Crystal; Space group; Method; Shear modulus [GPa]; Elastic modulus (E) [GPa]; Poisson ratio; Volumetric mass density [g/cm^3]; Bulk modulus (K) [GPa]; Universal anisotropy index A^U; lab value
Ga2TaNb2S6; R32; r2SCAN+rVV10; 29.1; 70.0; 0.20; 5.13; 26.8; 4.9; -
MgCoNiGa; F-43m; r²SCAN; 73.6; 185; 0.26; 6.98; 127; 1.0; -
Mo2SeTe3; #156; r2SCAN+rVV10; 31.1; 74.9; 0.21; 7.44; 35.3; 2.2; -
AlGaPt6; #123; r²SCAN; 91.6; 244; 0.33; 17.8; 244; 0.22; -
Cu2PdPt3; #164; r²SCAN; 76.6; 206; 0.34; 16; 220; 0.97; -
K2Be(SeO4)2·2H2O; #14; r²SCAN; 13.2; 34.0; 0.28; 2.69; 26.0; 0.81; -
Ta2MoSe6; C2/m; r2SCAN+rVV10; 24.2; 60.9; 0.26; 7.79; 36.1; 4.7; -
Co2LaRu; #166; r²SCAN; 39.7; 106; 0.34; 7.83; 104; 4.2; -
Ca2Ir2Ge; C2/c; r²SCAN; 42.0; 110; 0.32; 8.60; 95.2; 0.49; -
YPO4; P21/c; r²SCAN; 66.3; 171; 0.29; 4.48; 135; 0.28; "YPO4 (I41/amd): density 4.31 g/cm³; YPO4 (zircon, I41/amd): bulk modulus 132 GPa (ultrasound)"
Ga2La2Te; #166; r2SCAN+rVV10; 45.0; 110; 0.22; 6.54; 64.3; 1.0; -
RhSc6Zn5; #65; r²SCAN; 50.4; 127; 0.27; 5.35; 90.5; 0.80; -
Cu2ScSe3; #12; r²SCAN; 20.4; 53.4; 0.31; 5.40; 44.5; 0.58; -
Ga6MoTi; #123; r²SCAN; 83.8; 207; 0.24; 7.73; 131; 0.42; -
CaMg2P2; #164; r²SCAN; 45.9; 110; 0.20; 2.32; 61.0; 0.05; -
Y2RuPdC; P4/mmm; r²SCAN; 52.1; 137; 0.32; 7.05; 119; 3.0; -
InLa2O6Rh; #14; r²SCAN; 60.1; 162; 0.35; 7.41; 174; 0.41; -
Al2AuRu; #123; r²SCAN; 83.2; 217; 0.30; 10.2; 185; 0.12; -
N2SnTi3; #194; r²SCAN; 101; 257; 0.26; 6.37; 180; 0.25; -
In2PdRh2ZnZr3; #38; r²SCAN; 48.1; 129; 0.34; 8.85; 136; 0.77; -
CuOP2Y2; #12; r²SCAN; 48.9; 127; 0.30; 5.07; 99.5; 1.2; -
Ca2CdSb2; #62; r2SCAN+rVV10; 25.7; 62.9; 0.22; 4.95; 34.0; 0.81; -
Sr4AgAu3; Pmm2; r²SCAN; 17.9; 46.6; 0.30; 7.27; 39.1; 0.21; -
Al5Fe6Ga; #65; r²SCAN; 81.1; 204; 0.26; 5.84; 140; 2.1; -
FMnP; #2; r²SCAN; 22.8; 60.6; 0.33; 3.64; 57.0; 1.7; -
N2SiSr2; #64; r²SCAN; 30.4; 79.7; 0.31; 4.22; 68.8; 2.9; -
Ag2S (silver sulphide); #63; r²SCAN; 9.3; 25.8; 0.38; 6.73; 24.7; 2.4; Ag2S (argentite): density 7.04 g/cm³ (given as specific gravity, natural mineral)
Ba2Cu(BO3)2; C2/m; r²SCAN; 28.5; 75.6; 0.33; 5.04; 57.0; 3.4; -
TiW; #59; r²SCAN; 74.6; 198; 0.33; 11.8; 188; 0.13; -
FMgNbO3; #12; r²SCAN; 43.0; 115; 0.34; 3.87; 119; 1.4; -
LaCo2Al5; Immm; r²SCAN; 57.9; 145; 0.25; 4.81; 94.4; 0.39; -
ScMnGe; P4/nmm; r²SCAN; 62.7; 152; 0.21; 5.47; 88.4; 0.36; -